At the DD-PBE0 level, MgHgZnCdTe4 in Cm (-3% biaxial strain in the (010) plane) shows a calculated E_g (direct) of 1.292 eV.
According to HSE06, InGa₃AlSb₅ in #160 (-1% biaxial strain in the (0001) plane) has a calculated E_g (direct) of 0.520 eV.
At the DD-r2SCANH level, AlBN₂ in #7 shows a calculated E_g (direct) of 5.232 eV.
At the M08-HX level, SrCaCdS3 in C2/c (on the lattice of SrCaMgS3) shows a calculated E_g (direct) of 5.855 eV.
At the HISS level, wurtzite BeS in P63mc shows a calculated E_g (direct) of 6.811 eV.
At the PBEsol level, KNa₂BiBr₆ in #146 shows a calculated E_g (direct) of 3.661 eV.
At the HSE06 level, MgCd4O5 in I4/m (-2% biaxial strain in the (100) plane) shows a calculated E_g (direct) of 2.713 eV and a direction-averaged in-plane stress σ_ip (positive for tension) of -4.739 GPa.
At the PBEsol level, ZnTaVO₆ in #1 (+2% biaxial strain in the (001) plane) shows a calculated E_g (direct) of 2.525 eV.
According to B3LYP, MgZnSeS in #1 (+1.2% biaxial strain in the (001) plane) has a calculated E_g (direct) of 3.257 eV.
According to DD-r2SCANH, Ga₂Al₃P₅ in #44 (on the lattice of Ga2Al3As5) has a calculated E_g (direct) of 2.618 eV.
According to HSE06, K2BiIO6 in Fm-3m (remark: doubtful: two programs disagree under PBEsol) has a calculated E_g (direct) of 3.298 eV.
According to HSE06, Cs2SeCl4Br2 in I4/mmm has a calculated E_g (direct) of 3.347 eV, a directional harmonic mean hole mass ⟨1/m_h*⟩⁻¹ of 1.833 mₑ, an arithmetic mean of the Voigt and Reuss shear moduli of 5.09 GPa, a VRH Young's modulus of 12.84 GPa, a C11 of 17.18 GPa and a C12 of 4.78 GPa.
According to HSE06, LiScPtSn in #216 (+3% biaxial strain in the (001) plane) has a calculated E_g (direct) of 1.585 eV.
According to HSE06, B₃N₂P in #44 (+2.4% biaxial strain in the (100) plane) has a calculated E_g (direct) of 1.248 eV.
At the DD-PBE0 level, ZrPt₃S₈ in #164 shows a calculated E_g (direct) of 1.394 eV.
According to r2SCAN, 1T-HfSe₂ in #164 has a calculated E_g (direct) of 1.778 eV. In experiments on it, the smallest direct gap is 2.02 eV (1T, reflectivity).
According to HSE06, MgZn₄Se₂Te₃ in #119 has a calculated E_g (direct) of 2.085 eV and a directional harmonic mean hole mass ⟨1/m_h*⟩⁻¹ of 0.316 mₑ.
At the GW (G0W0 from r2SCAN) level, AgHg2GaTe4 in I-42m (on the lattice of AgCd2GaTe4) shows a calculated E_g (direct) of 0.487 eV.
At the evGW0@r2SCAN level, LiLa₂CuO₂S₂ in #115 (+1.6% biaxial strain in the (100) plane, other dimensions held) shows a calculated E_g (direct) of 3.581 eV.
According to HSE06, Cs₃RbAg₂P₂ in #6 has a calculated E_g (direct) of 1.603 eV, a directional harmonic mean hole mass ⟨1/m_h*⟩⁻¹ of 1.348 mₑ, an arithmetic mean of the Voigt and Reuss shear moduli of 6.83 GPa, a VRH Young's modulus of 18.24 GPa, a Poisson's ratio (Voigt–Reuss–Hill average) of 0.335 and a longitudinal sound velocity v_l (polycrystalline) of 2.459 km/s.
According to LDA, bridgmanite (MgSiO₃) in #62 has a calculated E_g (direct) of 6.060 eV. Experimentally, MgSiO3 (enstatite, Pbca) has a band gap of 8.8 eV (300 K, normal-incidence specular reflectance).
At the DD-RSH-CAM+SOC level, ZrO2 in P42/nmc shows a calculated E_g (direct) of 6.898 eV. Experiment gives ZrO2 (tetragonal, P42/nmc) a smallest direct gap of 5.87 eV (film, nanostructure, 5 nm layers in Al2O3 nanolaminate, Al2O3 absorption subtracted, optical transmission and reflection).
According to HSE06, Mg₃HgO₄ in #187 has a calculated E_g (direct) of 1.111 eV.
According to HSE06, Cs₂CaCdSb₂ in #115 has a calculated E_g (direct) of 1.318 eV.